Calculated properties

r²SCAN predicts that Ga4BN4As in R3m (at 1 GPa) has an electronic DOS in a window of about ±0.2 eV centered on the Fermi energy of 0.111 states/eV per atom.

r²SCAN gives caesium oxide (Cs₂O) in Pnma, No. 62 a total energy with respect to the R3̄m structure of 56.46 meV/atom.

r²SCAN predicts that MgHgSeTe in Pmm2, No. 25 (in the CdHgSeTe lattice) (remark: without LO-TO splitting) has a highest optical phonon frequency at Γ of 251 cm-1.

HSEsol gives tungsten(VI) oxide (WO₃) in Pbcn, No. 60 (-3% (001) biaxial strain) (remark: doubtful) a hole eff. mass (directional harmonic avg.) of 1.660 mₑ.

HSE06+D3 predicts that C4H6N6O3 in C2/c (at 3 GPa) has a calculated Eg (direct) of 3.505 eV.

PET-OMat-S (machine-learned potential) predicts that nickel boride (NiB₄) in R3̄m, No. 166 has a Voigt–Reuss–Hill shear modulus of 153.9 GPa, an isotropic Young's modulus in the Voigt–Reuss–Hill (VRH) scheme of 380.6 GPa, a c11 of 382.3 GPa, a c12 of 122.8 GPa, a c13 of 164.5 GPa and a c33 of 542.1 GPa.

r²SCAN gives the Ru-Pd-Al-Sn compound Ru₃Pd₃Al₅Sn in Cmm2, No. 35 (+0.5% (001) biaxial strain) a distance from aluminum to the furthest atom in its first coordination sphere of 3.197 Å and a strain perpendicular to the (001) plane of -0.418 %.

HSE06 gives MgSiO3 post-perovskite in Cmcm (at 4.5 GPa) a photon energy at which the absorption coefficient reaches 10 μm⁻¹ of 8.682 eV, a reflectivity R(λ = 589 nm) of 6.795 %, a refractive index at 589 nm of 1.705, an extinction coefficient κ (λ = 589 nm) of 0.000, a refractive index at 193 nm of 1.830 and an extinction coefficient κ (λ = 193 nm) of 0.000. When MgSiO3 (clinoenstatite, P21/c) at ambient pressure is measured, the refractive index is 1.654 (at 589 nm).

r²SCAN gives CsCuSe in P63/mmc a Voigt–Reuss–Hill shear modulus of 22.72 GPa, an isotropic Young's modulus in the Voigt–Reuss–Hill (VRH) scheme of 56.72 GPa, a c11 of 83.66 GPa, a c12 of 29.14 GPa and a c13 of 14.62 GPa.

r2SCAN+D3(BJ)-ATM gives C₁₂H₈O₄S₄ in C222₁, No. 20 (-2.4% (001) biaxial strain) an electron effective mass of 1.62 mₑ.

r²SCAN gives strontium gallium silicide (Sr₄GaSi₃) in Pmm2, No. 25 (uniaxial strain ε = +1% along [001]) an electronic DOS in a window of about ±0.2 eV centered on the Fermi energy of 0.274 states/eV per atom, an elastic strain energy of 0.517 meV/atom and a uniaxial stress (+ tensile, − compressive) of 0.612 GPa.

r2SCAN+rVV10 predicts that potassium magnesium bismuth iodide (KMgBiI₆) in P312, No. 149 ((0001) in-plane biaxial strain of +1.5%, no out-of-plane cell relaxation) (remark: doubtful) has a hole eff. mass (directional harmonic avg.) of 2.014 mₑ.

revTPSS predicts that NaCrS2 in P-3m1 has an average volume per atom of 17.9 A^3/atom. Measurements on NaCrS2 (R-3m) find a volume of 17.77 Å³/atom (300 K, diffraction).

HSEsol predicts that LuGa2Al2 in I4/mmm has a calculated electronic band gap of 0.00 eV.

PBEsol+U+SOC predicts that strontium chromium oxide (Sr₂Cr₂O₅) in Pmmm, No. 47 (ferromagnetic configuration) has a maximum absolute local orbital moment of 0.072 Bohr magnetons.

LDA predicts that C₆H₄F₈N₂O₆ in P1̄, No. 2 (1 GPa) (remark: doubtful) has a hole eff. mass (directional harmonic avg.) of 7.172 mₑ.

PBEsol gives Pb₄GeS₅ in I4, No. 79 (-2.4% (001) biaxial strain) an average volume per atom of 23.7 A^3/atom.

MVS gives the Cr-Pd-Ag compound CrPd₉Ag₂ in P4/mmm, No. 123 (ferromagnetic configuration) (remark: doubtful) a net magnetic moment μ of 0.29 μ_B/atom.

PET-MAD-S 1.6 (machine-learned potential) gives Zn₃SeTe₂ in I4̄m2, No. 119 a lowest zone-centre optic mode frequency (negative when imaginary) of 58.47 cm-1.

MACE-MPA-0 (machine-learned potential) gives FeCoPtNi in Pmmm an average volume per atom of 12.6 A^3/atom.

PBEsol predicts that the Mn-Fe-Pt compound Mn₃Fe₂Pt in P3m1, No. 156 (remark: not the ground state; doubtful) has a net magnetic moment μ of 0.40 μ_B/atom.

r²SCAN predicts that famatinite-type Cu₃AsSe₄ has an average volume per atom of 21.4 A^3/atom.

rev-vdW-DF2 gives γ-nitrogen a calculated electronic band gap of 6.61 eV. As measured, N2 (Pa-3) has an optical gap of 8.5 eV (film, 6 K, VUV absorption).

LDA predicts that the Hf-Ti-Mo compound Hf₄TiMo in Amm2, No. 38 has an electronic DOS in a window of about ±0.2 eV centered on the Fermi energy of 1.252 states/eV per atom.